Calculated properties

Task: estimate the r2SCAN meta-GGA result for YSc2In2N5 in R-3m, #166.
Answer: formation energy -1.24 eV per atom

Task: estimate the DFT (PBEsol) result for La3Ni2Au2 in C2/m, #12.
Answer: density of states within about 0.4 eV of the Fermi level 0.748 states/eV per atom

Task: estimate the GFN1-xTB (tight binding) result for HfIn3N4 in Pm-3m, #221 (-0.8% biaxial strain in the (110) plane).
Answer: energy relative to the unstrained cell 1.344 meV/atom and mean in-plane stress, positive in tension -1.883 GPa

Task: estimate the DFT-LDA result for TiSiN2O in Cc, #9.
Answer: hole mass (harmonic mean over directions) 1.859 m_e

Task: estimate the DFT (PBEsol) result for Sr2SSe in P4/mmm (-2.25% biaxial strain in the (110) plane).
Answer: volume 27.1 Å³ per atom

Task: estimate the PET-OMAD-S (machine-learned potential) result for alpha-SnS in Pnma, #62 (-1% biaxial strain in the (100) plane) (remark: doubtful: it relaxed to a cell whose proportions differ from the given one's by over 8%).
Answer: mean lattice thermal conductivity at 300 K 1.921 W/(m K) and mean lattice thermal conductivity at 300 K with a single isotope of each element 1.939 W/(m K)
Measurements on unstrained SnS (Pnma) find a thermal conductivity of 1.918 W/(m K) (polycrystal, 99% dense, 323 K, total conductivity from thermal diffusivity).

Task: estimate the DFT (PBEsol) result for beta-BeO (+1% biaxial strain in the (110) plane).
Answer: energy relative to the unstrained cell 1.826 meV/atom and mean in-plane stress, positive in tension 4.638 GPa

Q: What does DFT (PBEsol) give for ScHfAg4 in P4/mmm, #123?
A: The Poisson's ratio (Hill average) is 0.374.

Q: What does r2SCAN meta-GGA give for Ag2ZnPbTe4 in I-42m (at 3 GPa)?
A: The computed band gap is 0.00 eV.

Q: What does PET-OMat-S (machine-learned potential) give for ZrTiSi in I4/mmm (+2.4% biaxial strain in the (001) plane, other dimensions held)?
A: The lowest optical phonon at the zone centre (negative if imaginary) is 126.7 cm⁻¹.

Task: estimate the HSE06 hybrid DFT result for LaTi3 in P-6m2, #187.
Answer: formation energy 0.32 eV per atom

Task: estimate the HSE06+BSE result for Sr2GeO4 in I4/mmm (-1% biaxial strain in the (001) plane).
Answer: refractive index at 589 nm with excitons 2.037

Q: What does r2SCAN meta-GGA give for B4PAs2Sb in Pmm2, #25?
A: The lattice constant a is 3.416 Å, the lattice constant b is 3.419 Å, the lattice constant c is 9.723 Å, the density is 5.058 g/cm³, the mean distance to the nearest neighbour is 2.071 Å and the shortest distance from P to its first shell of neighbours is 2.013 Å.

Q: What does DFT (PBEsol) give for Ag2GeCdCl6 in R3, #146?
A: The electron effective mass is 0.96 electron masses.

Task: estimate the LDA+U result for MnPd2PtO6 in Cmmm, #65 (+1.5% biaxial strain in the (001) plane).
Answer: density of states within about 0.2 eV of the Fermi level 0.413 states/eV per atom, spin polarisation near the Fermi level -21.95 % and largest spin moment on one atom 4.379 μB

Task: estimate the DFT (PBEsol) result for CSi9 in R3m, #160.
Answer: formation energy 0.19 eV per atom

Task: estimate the PBEsol+D3 result for Rb2CdO2 in I4/mmm, #139.
Answer: lowest optical phonon at the zone centre (negative if imaginary) 50.22 cm⁻¹

Task: estimate the HSE06 hybrid DFT result for LaRuNAs in P4/nmm.
Answer: formation energy -0.98 eV per atom

Q: What does r2SCAN meta-GGA give for MgSiO3 in Ibam, #72?
A: The formation energy is -3.00 eV per atom.
Experiment gives MgSiO3 (enstatite (orthorhombic), Pbca) a formation enthalpy of -1546.8 kJ/mol (298.15 K).

Task: estimate the SevenNet-0 (machine-learned potential) result for NbRh3Al2 in P4/mmm.
Answer: formation energy -0.90 eV per atom

Q: What does HSE06 hybrid DFT give for LaPt3P in P4mm, #99?
A: The bulk modulus is 168 GPa.

Task: estimate the r2SCAN+D3(BJ)-ATM result for MgLa2SiO6 in I4/m, #87 (+2.4% biaxial strain in the (001) plane).
Answer: mean electronic relative permittivity 4.361, long-wavelength refractive index (mean over directions) 2.088 and birefringence (extraordinary less ordinary index) 0.019

Task: estimate the DFT (PBEsol) result for Al2Sc3N5 in C2/m, #12.
Answer: transverse speed of sound in a polycrystal 6.169 km/s and elastic Debye temperature 938.9 K

Task: estimate the DFT (PBEsol) result for Ba2CoIr3As4 in C222, #21 (remark: doubtful: it relaxed to a cell whose proportions differ from the given one's by over 8%).
Answer: magnetic moment 0.01 μB per atom